LiSn2As2 (R-3m); optB88-vdW; formation enthalpy: -0.3 eV per atom
D022 VNi3; r²SCAN; formation enthalpy: -0.2 eV per atom
c-boron phosphide; r²SCAN; formation enthalpy: -0.5 eV per atom; vs experiment: formation enthalpy -115 kJ/mol (give or take 0.024, from β-rhombohedral boron and white phosphorus, at 298 K, by fluorine combustion calorimetry)
Cs2CdGe3Se8 (P212121); r²SCAN; formation enthalpy: -0.8 eV per atom
yttrium lithium fluoride (I41/a); HSE06; formation enthalpy: -3.9 eV per atom
Tl2CdSnSe4 (I-42m); vdW-DF2; formation enthalpy: -0.5 eV per atom
Magnéli phase tetratitanium heptoxide; PET-OMATPES (a learned potential that was trained on r²SCAN), at its own relaxed structure and not DFT's; formation enthalpy: -3.2 eV per atom; vs experiment: formation enthalpy -3404.5 kJ/mol (single crystal, 298.15 K, 3rd law equilibria)
cubic cobalt diselenide; HSEsol; formation enthalpy: -0.4 eV per atom; vs experiment: formation enthalpy -105.5 kJ/mol, or -0.3645 eV/atom (298.15 K, selected mean of calorimetric and electrochemical cell values)
IrGe (Pnma); GGA-PBE; formation enthalpy: -0.3 eV per atom; vs experiment: formation enthalpy -66.2 kJ/mol (by direct synthesis calorimetry)
D024 ZrPd3 (P63/mmc); optB86b-vdW; formation enthalpy: -0.9 eV per atom; vs experiment: formation enthalpy -337.6 kJ/mol, or -0.8747 eV/atom (powder, direct synthesis calorimetry)
α-potassium hydrogen difluoride (I4/mcm); vdW-DF3-opt2; formation enthalpy: -2.4 eV per atom; vs experiment: formation enthalpy -927.7 kJ/mol, or -2.404 eV/atom (298.15 K)
Bi2CdS4 (C2/m); vdW-DF3-opt2; formation enthalpy: -0.5 eV per atom
spinel Sn3N4 (Fd-3m); r²SCAN, corrected for spin-orbit coupling; formation enthalpy: 0.1 eV per atom
zero-dimensional perovskite tetracesium lead hexabromide; optB86b-vdW; formation enthalpy: -1.6 eV per atom
rutile-type osmium dioxide; HSEsol; formation enthalpy: -1.0 eV per atom; vs experiment: formation enthalpy -70.4 kcal/mol (298 K)
Sc5Si3 (P63/mcm); HSE06+D3; formation enthalpy: -0.9 eV per atom; vs experiment: formation enthalpy -719.1 kJ/mol (solute-solvent drop calorimetry at 1473 K)